Computed values

SevenNet-l3i5 (machine-learned potential) run on cerium fluorosulfide (CeSF) [P4/nmm, no. 129] finished: cell volume per atom = 18.2 Å³ per atom; vs measured: volume 18.58 Å³/atom (diffraction)
MACE-MPA-0 (machine-learned potential) run on Y3Pd2Al7 [R-3m, no. 166], +1% [0001] uniaxial strain finished: cell volume per atom = 19.1 Å³ per atom
DFT-r2SCAN run on NaAg3HfTe4 [P-43m] finished: cell volume per atom = 32.5 Å³ per atom
PET-MAD-S 1.6+D3(BJ) (machine-learned potential) run on CCl3F3Si [C2/m, no. 12] finished: cell volume per atom = 20.5 Å³ per atom; vs measured: volume 21.24 Å³/atom (diffraction)
DFT (LDA) run on ZnHg2S2Se [C2, no. 5] finished: cell volume per atom = 21.0 Å³ per atom
DFT-HSE06 run on B2 titanium monoaluminide finished: cell volume per atom = 15.8 Å³ per atom
DFT-r2SCAN run on TiWIrCu [Pm] finished: cell volume per atom = 14.5 Å³ per atom
r2SCAN+rVV10 run on C18H10Cl2N2O4 [P21/c], at 6 GPa finished: cell volume per atom = 8.3 Å³ per atom; vs measured: C18H10Cl2N2O4 (P21/c) at ambient pressure: volume 10.73 Å³/atom (300 K, diffraction)
DFT-r2SCAN run on Sr2RhCoSi2 [P-4m2, no. 115], ε_biax = +2.4% in the (001) plane finished: cell volume per atom = 24.5 Å³ per atom
DFT-r2SCAN run on Ta3Rh5 [Cmmm, no. 65] finished: cell volume per atom = 15.3 Å³ per atom
DFT (LDA) run on KSnS2 [R-3m] finished: cell volume per atom = 24.3 Å³ per atom; vs measured: volume 24.89 Å³/atom (diffraction)
SevenNet-l3i5 (machine-learned potential) run on VS [Pnma] finished: cell volume per atom = 13.6 Å³ per atom; vs measured: volume 14.11 Å³/atom (diffraction)
DFT-r2SCAN run on La2Ir4GaSi3 [P-4m2] finished: cell volume per atom = 17.8 Å³ per atom
DFT-PBEsol run on TaCoGe [P42/mmc, no. 131] finished: cell volume per atom = 15.5 Å³ per atom
DFT-PBEsol run on K5Co2S4Br [I4mm, no. 107] finished: cell volume per atom = 25.9 Å³ per atom
DFT-r2SCAN run on BaSrRhGe [R3m] finished: cell volume per atom = 35.2 Å³ per atom